Formula  Symmetry  System  Functional  Remark  Result  expt.
BaPdTl3  I4mm  (112) surface  r²SCAN  on the Pd side of (112), next to Pd  r2SCAN E$_{act}$ for H$_2$_ads dissociation 0.40 eV; r2SCAN activation energy for H$_2$ dissociation from the gas phase 0.324 eV; H$_2$ dissociation TS energy (r2SCAN) 0.32 eV  -
CaPt$_4$Si$_2$  P4$_2$/mnm  (2 1 1) facet  r²SCAN  -  r2SCAN-calculated energy of nondissociative adsorption of N$_2$ -0.27 eV  -
NdNiGa2  Cmmm  -  r²SCAN  4f moments left out  magnetization M 0.0 Bohr magnetons per atom  -
ZrBr  R-3m  (0001) facet, slab: large  r2SCAN+D4  -  E$_{ads}$ of OOH (this calculation's functional) 5.21 eV  -
LiPd$_2$Sn  Fm-3m  -  r²SCAN  -  average volume per atom 16 Å^3/atom  volume = 15.36 Å³/atom (diffraction)
CoIr$_3$  Pm-3m  -  r²SCAN  -  average volume per atom 14 Å^3/atom  -
Ba$_3$SnO$_4$  P2$_1$/c  (0 0 1) facet  r²SCAN  perhaps lowered by a distortion  γ$_{surf}$ 0.5 J/m^2  -
Ba$_2$ZrSe$_2$S$_2$  I4/mmm  -  r2SCAN+rVV10  -  compression modulus 59 GPa  -
Mn3V2O8  Cmce  (130) surface  r2SCAN+U+rVV10  about 0.4 eV less on a face of like energy  CBM depth below vacuum (semi-local functional) 4.70 eV; ionisation energy I at the semilocal level 6.65 eV  -
SrZn$_2$As$_2$  P-3m1  -  r²SCAN  -  modulus of rigidity 38 GPa; tensile modulus 95 GPa  -
Ti$_2$CBi  P6$_3$/mmc  (0001) facet  BEEF-vdW, on RPBE's structures  -  E$_{ads}$(H) from BEEF-vdW -0.73 eV; adsorption energy ΔE$_{ads}$ of OH calculated with the BEEF-vdW functional -1.95 eV; ΔE_H* − ΔE_OH* (BEEF-vdW) 1.22 eV  -
SrCaTiNbO$_6$  F-43m  -  r2SCAN+rVV10  -  ρ 4.95 g/cm³; E$_{compound}$ − E$_{competing}$ phases 50 meV atom⁻¹; cohesive energy per atom 6.60 eV atom⁻¹; total density of states (TDOS) at E$_F$ 0.21 per eV per atom  -
PdAu$_6$  R-3m  (10-14) facet  PBEsol  -  γ$_{surf}$ 1.2 J/m^2  -
Ag$_2$HfO$_3$  C2/m  -  r²SCAN  -  ρ 8.16 g/cm³; cohesive energy per atom 5.37 eV atom⁻¹  -
Tl$_2$MoO$_4$  C2  -  r2SCAN+rVV10  -  compression modulus 29 GPa  -
Au4 Ce1 Pd7  P1̄, #2  (001)-oriented surface  RPA, on RPBE's structures  -  E$_{ads}$^RPA(CO) -1.00 eV  -
Ba$_3$Ti$_2$O$_7$  I4/mmm  (0 0 1) facet  r²SCAN  -  γ$_{surf}$ 0.4 J/m^2  -
Li$_5$ScO$_4$  Pbca  -  r²SCAN  -  compression modulus 70 GPa  -
BaWTeO$_5$F$_2$  P2$_1$/c  (0 1 2) facet  r²SCAN  -  γ$_{surf}$ 0.5 J/m^2  -
Ta$_2$Be  I4/mcm  -  r²SCAN  -  ρ 13.92 g/cm³; E$_{compound}$ − E$_{competing}$ phases -16 meV atom⁻¹; cohesive energy per atom 6.76 eV atom⁻¹; total density of states (TDOS) at E$_F$ 0.58 per eV per atom  -
ZnCN$_2$  I-42d  -  HSE06  -  average volume per atom 13 Å^3/atom  volume = 13.16 Å³/atom (293 K, diffraction)
HfZr$_3$CN$_3$  Pm-3m  (1 0 0) facet  r²SCAN  on the Zr2CN side of (100), C next to Zr, H to C  E$_{FS}$(CH$_4$ dissociation, adjacent fragments, r²SCAN) 0.60 eV  -
RbSn$_3$Te$_4$  Cmmm  -  r2SCAN+rVV10  -  ρ 5.87 g/cm³; E$_{compound}$ − E$_{competing}$ phases 84 meV atom⁻¹; cohesive energy per atom 3.07 eV atom⁻¹; total density of states (TDOS) at E$_F$ 0.56 per eV per atom  -
TiSi2O6  C2  -  r2SCAN+rVV10  -  average volume per atom 14 Å^3/atom  -
ZnO$_2$  Pa-3  -  r2SCANh  -  magnetization M 0.0 Bohr magnetons per atom  -
K2Hg3Ge2Se8  Aea2  (101) surface  r2SCAN+rVV10  -  γ$_{surf}$ 0.4 J/m^2  -
Ag2ZnGeS4  I-42m  -  DD-r2SCANH with spin-orbit coupling  -  calculated electronic band gap 2.0 eV  band gap = 2.5 eV (tetragonal)
NiCu$_2$Zn  P4/mmm  (1 1 1) facet  the study of adsorption in BEEF-vdW (on RPBE's structures)  -  standard deviation σ$_{BEEF}$ of the binding energy of adsorbed OH 0.23 eV; σ$_{BEEF}$-vdW(ΔE$_{ads}$(Cl)) 0.12 eV; standard deviation of E$_{ads}$(Cl) − E$_{ads}$(OH) over the BEEF-vdW ensemble 0.18 eV  -
MoMnB2  Pmmn  -  r²SCAN  -  compression modulus 273 GPa  -
PtCu2Zn  P4/mmm  -  r²SCAN  -  formation energy from the elements -0.3 eV atom⁻¹  -
Hf10In3Sb3  Fmm2  -  r2SCAN+rVV10  -  compression modulus 125 GPa  -
Al$_2$SnO$_4$  Ama2  Na$_{i}$  the study of a defect in DD-RSH-CAM (with r2SCAN's lattice and size correction)  -  E$_C$ − E$_D$ (DD-RSH-CAM) 1.01 eV; acceptor charge transition level (CTL) of the defect above E$_V$ in DD-RSH-CAM 4.89 eV; deepest defect level from the nearest band edge (DD-RSH-CAM) 1.01 eV  -